Ti3GaN (101) in P4/mbm, 13.5 Å thin film | DFT (LDA) | work function: 3.42 eV
TiRhCuAl in F-43m, Ga dopant on an Al site, 1-in-8 replacement | rev-vdW-DF2 (remark: doubtful: it includes the strain energy of another functional's geometry) | substitution energy: 0.43 eV
alpha-zirconium nitride chloride in Pmmn | HSE06+D3(BJ) (remark: doubtful) | hole mass (harmonic mean over directions): 0.681 m_e
europium oxyfluoride (0001) in R-3m, 12.8 Å thin film | BEEF-vdW | work function: 5.81 eV
Mn2Al3Si2 in Cm | DFT (r2SCAN) | formation energy: -0.16 eV per atom
GaSF in Pnnm, As substituting for S, 1 in 8 | rVV10 | net spin moment of the cell: 1 μB | largest spin moment on one atom: 0.390 μB
MnFeB2 (010) in Amm2, 5.8 Å thin film | HISS | theoretical band gap: 0.00 eV
Rh3Ga in I4/mmm | DFT (r2SCAN) | lattice constant a: 3.853 Å | lattice constant c: 7.427 Å | density: 11.40 g/cm³ | mean distance to the nearest neighbour: 2.676 Å | shortest distance between two atoms: 2.676 Å
titanium trisulfide in Cmcm | revTPSS (remark: doubtful: it includes the strain energy of another functional's geometry) | formation energy: -1.04 eV per atom
HfPtAl in P-62m | MS2 (remark: doubtful: the cells may differ in a second way, such as a distortion that only some of them made, so their differences needn't come from the stated change) | reflectance at 589 nm: 58.88 % | refractive index at 589 nm: 3.947 | extinction coefficient at 589 nm: 3.731 | refractive index at 193 nm: 1.751 | extinction coefficient at 193 nm: 2.268
Lu4Sc2IrO12 in P1 | hybrid DFT (HSE06) | net magnetic moment: 0.16 μB per atom
Ru2Ni3Pt5Pd2 in Imm2 | DFT (PBEsol) | density of states within about 0.4 eV of the Fermi level: 1.496 states/eV per atom | shear modulus (Hill average): 103.4 GPa | Young's modulus (Hill average): 274.2 GPa | highest zone-centre vibration of the computed cell: 233.1 cm⁻¹ | largest spin moment on one atom: 0.030 μB | energy of mixing from RuPt4Pd and RuNi4Pd in the P4/mmm structure: -18.52 meV/atom
WTiSiGe3 in C2, (100) surface, 6.3 Å film | MGGAC | density of states within about 0.2 eV of the Fermi level: 0.562 states/eV per atom
GdNbO4 in C2/c | revPBE0 | theoretical widest gap near the Fermi level: 5.933 eV | theoretical gap between filled and empty levels: 5.933 eV | largest spin moment on one atom: 6.838 μB [lab value: optical gap 4.93 eV (from a fit that allows for excitons, at an unstated temperature, by diffuse reflectance, on a powder)]
calcium metagermanate perovskite in Pnma, Cr dopant on a Ge site, 1-in-8 replacement | vdW-DF-C09 | theoretical gap between filled and empty levels: 0.000 eV
chromium gallium carbide in R-3m | DFT (r2SCAN) | net magnetic moment: 0.90 μB per atom
LiBaBi (11-20) in P6_3/mmc, 9.9 Å thin film | SevenNet-0 (machine-learned potential) | surface energy: 0.48 J/m²
LiAg2BiCl6 in R3 | DFT (PBEsol) | lattice constant a: 6.738 Å | lattice constant c: 17.97 Å
CaAs in P-62m | hybrid DFT (HSE06) | theoretical band gap: 0.38 eV
C15 TiCo2 in Fd-3m, Be dopant on a Co site, 1-in-16 replacement | DFT (PBEsol) | density of states within about 0.4 eV of the Fermi level: 1.343 states/eV per atom
Sc2HfGa (110) in P4/mmm, 9.0 Å thin film | DFT (r2SCAN) | work function: 3.70 eV
NbWMn4 in F-43m, neutral antisite Nb on the W sublattice, 24-atom host supercell, chemical potentials taken from the elemental phases | DFT (r2SCAN) | formation energy: -0.57 eV
Sc4PdNi2Ag in R-3m, neutral vacancy on the Ni sublattice, 32-atom host supercell, chemical potentials taken from the elemental phases | MACE-MPA-0 (machine-learned potential) | formation energy: 1.36 eV
SrPb3Ti4O12 in Amm2, neutral Pb vacancy (site 1 of 3), 40-atom cell | hybrid DFT (HSE06) (remark: doubtful: it relaxed to a cell whose proportions differ from the given one's by over 8%) | theoretical widest gap near the Fermi level: 1.818 eV | theoretical gap between filled and empty levels: 1.818 eV